Calculated properties

layered monoclinic GeS2 by AM05 (remark: it relaxed far from the starting structure) → volume 41.0 Å³ per atom [lab value: volume = 25.78 Å³/atom (diffraction)]
full-Heusler Ni2SnTi by vdW-DF2 → volume 15.4 Å³ per atom [lab value: volume = 14.11 Å³/atom (diffraction)]
FeGe2 (I4/mcm) by vdW-DF2 → volume 16.3 Å³ per atom
lanthanum telluride (La3Te4) (I-43d) by vdW-DF3-opt2 → volume 31.7 Å³ per atom [lab value: volume = 31.88 Å³/atom (diffraction)]
monoclinic LaO4V by BLYP → volume 14.8 Å³ per atom [lab value: volume = 13.90 Å³/atom (293 K, diffraction)]
intermetallic ScRh3 (Pm-3m) by HSE06+D3 → volume 14.0 Å³ per atom [lab value: volume = 14.83 Å³/atom (diffraction)]
NaCl-type TeYb by BEEF-vdW → volume 33.0 Å³ per atom [lab value: volume = 32.31 Å³/atom (diffraction)]
beta-AlNi by MACE-MPA-0 (a learned potential that was trained on PBE), at its own relaxed structure and not DFT's → volume 12.0 Å³ per atom [lab value: volume = 11.96 Å³/atom (diffraction)]
Hf2InC MAX phase (P63/mmc) by PBEsol → volume 17.2 Å³ per atom
L12 PbPd3 by BEEF-vdW → volume 17.9 Å³ per atom [lab value: volume = 16.16 Å³/atom (diffraction)]
lanthanum silicide (La5Si3) (I4/mcm) by PET-OMat (a learned potential that was trained on PBE), at its own relaxed structure and not DFT's → volume 27.9 Å³ per atom [lab value: volume = 28.05 Å³/atom (diffraction)]
copper nitride (CuN3) (I41/a) by r2SCANh → volume 13.2 Å³ per atom
3R-ZrCl2 (R3m) by LAK → volume 22.5 Å³ per atom [lab value: volume = 21.33 Å³/atom (diffraction)]
tetragonal ClLaO (P4/nmm) by LAK → volume 20.2 Å³ per atom [lab value: volume = 19.47 Å³/atom (293 K, diffraction)]
CoO2Pd delafossite by r2SCAN → volume 10.2 Å³ per atom
orthorhombic perovskite NaO3Os by r2SCAN+rVV10 → volume 10.7 Å³ per atom
hexagonal GaMnPt (P63/mmc) by B3LYP → volume 16.2 Å³ per atom [lab value: volume = 15.08 Å³/atom (diffraction)]
MnAl2O4 spinel (Fd-3m) by optB88-vdW → volume 10.0 Å³ per atom
Li2ZnSnSe4 (Pc) by BLYP → volume 27.0 Å³ per atom [lab value: volume = 24.45 Å³/atom (296 K, diffraction)]
B6Si (Pm-3m) by r2SCAN+D4 → volume 10.0 Å³ per atom [lab value: volume = 10.06 Å³/atom (diffraction)]
PbFeO(BO3) (Pnma) by r2SCAN0 → volume 12.5 Å³ per atom [lab value: volume = 12.39 Å³/atom (293 K, diffraction)]
sillenite-type Bi12O20Si by vdW-DF-cx → volume 15.5 Å³ per atom [lab value: volume = 15.63 Å³/atom (diffraction)]
orthorhombic O3PbSr by BEEF-vdW → volume 15.6 Å³ per atom [lab value: volume = 14.54 Å³/atom (diffraction)]
B3Ca5FO9 (Cm) by r2SCAN → volume 12.6 Å³ per atom [lab value: volume = 12.59 Å³/atom (diffraction)]
Li2SO4·H2O (P21) by SCAN → volume 10.1 Å³ per atom [lab value: volume = 10.33 Å³/atom (diffraction)]
wurtzite-derived N3PZn2 by r2SCAN-L → volume 10.5 Å³ per atom
thio-LISICON GeLi4S4 by r2SCAN → volume 18.7 Å³ per atom [lab value: volume = 18.59 Å³/atom (diffraction)]
spinel Cr2HgS4 by r2SCAN0 → volume 19.4 Å³ per atom
antifluorite BBe2 by revTPSS → volume 7.9 Å³ per atom [lab value: volume = 8.49 Å³/atom (diffraction)]
chalcopyrite CuFeS2 by r2SCAN+D3 (remark: D3 may have made this false) → volume 17.7 Å³ per atom [lab value: volume = 18.22 Å³/atom (diffraction)]
CdI2-type Te2Ti by PBEsol → volume 25.4 Å³ per atom [lab value: volume = 26.76 Å³/atom (diffraction)]
δ-Ni2Si by BEEF-vdW → volume 11.2 Å³ per atom [lab value: volume = 10.92 Å³/atom (diffraction)]